{"formula": "tetragonal LiPd4", "sg": "#87", "case": "(121) surface", "xc": "r²SCAN", "work function [eV]": 4.76}
{"formula": "cubic Ag4O19Ru6", "sg": "#197", "xc": "r²SCAN", "magnetic moment [μB/atom]": 0.05}
{"formula": "orthorhombic Ba2In2O5", "sg": "#55", "xc": "r2SCAN+U", "volume [Å³/atom]": 16.4, "observed": "Ba2In2O5 (Ima2): volume = 16.97 Å³/atom (diffraction)"}
{"formula": "Ac3Si6N11", "sg": "Pmmn", "case": "B on Si's site", "xc": "the study of a defect (r2SCAN, against HSE06's band edges)", "defect's formation energy in mid-gap, under the growth that favours it [eV]": 1.41}
{"formula": "hexagonal C2NbTa", "sg": "#194", "case": "spin-paired calculation", "xc": "r²SCAN", "formation energy [eV/atom]": -0.62}
{"formula": "tetragonal AlGaK2Te4", "sg": "#121", "xc": "G0W0 with spin-orbit coupling", "theoretical band gap [eV]": 2.29}
{"formula": "GaGeTe", "sg": "P63mc", "xc": "r2SCAN+D4", "barrier to sliding [meV/Å²]": 1.21, "barrier to sliding, at the harder gap if there are two [meV/Å²]": 1.21}
{"formula": "monoclinic Cd4ClHS4", "sg": "#11", "xc": "r2SCAN+rVV10", "density [g/cm³]": 4.30, "energy above competing phases [meV/atom]": 31, "cohesive energy [eV/atom]": 2.90}
{"formula": "cubic NiPd7", "sg": "#225", "case": "(111) surface", "xc": "r²SCAN", "adsorption energy of H by r2SCAN [eV]": -0.64, "adsorption energy of S by r2SCAN [eV]": -1.83, "adsorption energy of H less that of S by r2SCAN [eV]": 1.18}
{"formula": "orthorhombic Al9Ir3Lu2", "sg": "#63", "xc": "r2SCAN, from the Fermi surface", "mean plasma frequency [eV]": 3.45}
{"formula": "quadruple perovskite BiMn7O12", "sg": "#12", "xc": "HSE", "theoretical least direct gap [eV]": 1.60, "density [g/cm³]": 6.28, "energy above competing phases [meV/atom]": 54}
{"formula": "TlScS2", "sg": "P63/mmc", "case": "(0001) surface", "xc": "r²SCAN", "remark": "may be polar", "surface energy [J/m2]": 0.80}
{"formula": "orthorhombic Cu2O11Te2W4", "sg": "#68", "xc": "r²SCAN", "bulk modulus [GPa]": 101}
{"formula": "TiV4RuAg2", "sg": "P4/nmm", "xc": "GGA-PBEsol", "formation energy [eV/atom]": -0.14}
{"formula": "cubic Fe16Hf3Sc4Zr", "sg": "#215", "xc": "r²SCAN", "largest atomic moment [μB]": 2.49, "magnetisation [T]": 0.94, "size of the spin polarisation at Fermi level [%]": 6, "lead of parallel spins over the best other order [meV per magnetic atom]": 190}
{"formula": "Mg2Ga2Al4O11", "sg": "C2/m", "case": "(201) surface", "xc": "r²SCAN", "surface energy [J/m2]": 1.11}
{"formula": "Ba12Ga3AlTe2O24", "sg": "Cmmm", "xc": "G0W0@r2SCAN", "theoretical band gap by G0W0 [eV]": 4.31}
{"formula": "Tb13Mg45Si", "sg": "R3m", "xc": "r²SCAN", "volume [Å³/atom]": 24.8}
{"formula": "rhombohedral As6GeHg7P6Tc", "sg": "#146", "case": "(0001) surface", "xc": "r2SCAN+rVV10", "remark": "perhaps lowered by a distortion", "surface energy [J/m2]": 0.35}
{"formula": "hexagonal Hf4N3Zn2", "sg": "#194", "xc": "r²SCAN", "density [g/cm³]": 11.87, "energy above competing phases [meV/atom]": 116, "cohesive energy [eV/atom]": 6.01, "states at Fermi level [per eV per atom]": 0.22}
{"formula": "monoclinic Ca2InRh2", "sg": "#15", "xc": "r²SCAN", "magnetic moment [μB/atom]": 0.00}
{"formula": "AuInTe2", "sg": "I-42d", "xc": "r2SCAN+rVV10", "magnetic moment [μB/atom]": 0.00}
{"formula": "monoclinic Ag2GeHgSSe3", "sg": "#8", "case": "(11-2) surface", "xc": "HSE06, as a correction to r2SCAN+rVV10", "remark": "a learned potential puts a cut that couldn't be used 0.07 J/m² lower", "ionisation energy by HSE06 at the most stable face [eV]": 5.84, "electron affinity by HSE06 [eV]": 4.99}
{"formula": "ZrPtGa", "sg": "P-62m", "xc": "r²SCAN", "shear modulus [GPa]": 77, "Young's modulus [GPa]": 200}
{"formula": "TiWB2", "sg": "Amm2", "case": "interstitial H", "xc": "r²SCAN", "binding energy of one added H atom [eV]": -0.82, "volume that one added H atom takes up [Å³]": 2.2, "change of the cell's net moment with one H atom added [μB]": 0.00}
{"formula": "trigonal F2O6P2Sn", "sg": "#147", "case": "(0001) surface", "xc": "r²SCAN", "ionization potential [eV]": 8.97}
{"formula": "cubic Bi4O12Si3", "sg": "#220", "xc": "a calculation of effective masses (r2SCAN on HSE06's structure, without spin-orbit coupling)", "distance from the electrons' edge to the other spin's [eV]": 0.00, "electrons' distance to the next band at their edge [eV]": 0.18, "holes' least distance to the next band, among the states near their edge [eV]": 0.00, "hole mass in the lightest direction [mₑ]": 1.87, "hole mass in the heaviest direction [mₑ]": 1.87, "distance from the holes' edge to the other spin's [eV]": 0.00}
{"formula": "wurtzite-derived N3SbZn2", "xc": "HSE", "theoretical least direct gap [eV]": 1.53, "theoretical band gap with spin-orbit coupling [eV]": 1.53, "observed": "N3SbZn2 (alloy, P63mc): band gap = 1.55 eV (film, 4.25 K, near-band-edge photoluminescence)"}
{"formula": "triclinic Al2CaO6Si", "sg": "#2", "xc": "r²SCAN", "density [g/cm³]": 3.43, "energy above competing phases [meV/atom]": 18, "cohesive energy [eV/atom]": 6.39, "observed": "Al2CaO6Si (CaTs pyroxene, monoclinic, C2/c): density = 3.43 g/cm³"}
{"formula": "rhombohedral LiNdS2", "sg": "#166", "xc": "r2SCAN+rVV10", "remark": "4f moments left out", "magnetic moment [μB/atom]": 0.00}
{"formula": "hexagonal GaPt", "sg": "#194", "case": "(10-10) surface, sites: 2", "xc": "the study of adsorption in the RPA (on RPBE's orbitals and structures)", "energy of CO on one atom less that at its best other site, in the RPA [eV]": 0.03}
{"formula": "Nb4Te3Br5", "sg": "P1", "xc": "r2SCAN+D4", "density [g/cm³]": 6.01, "energy above competing phases [meV/atom]": 23, "states at Fermi level [per eV per atom]": 0.35}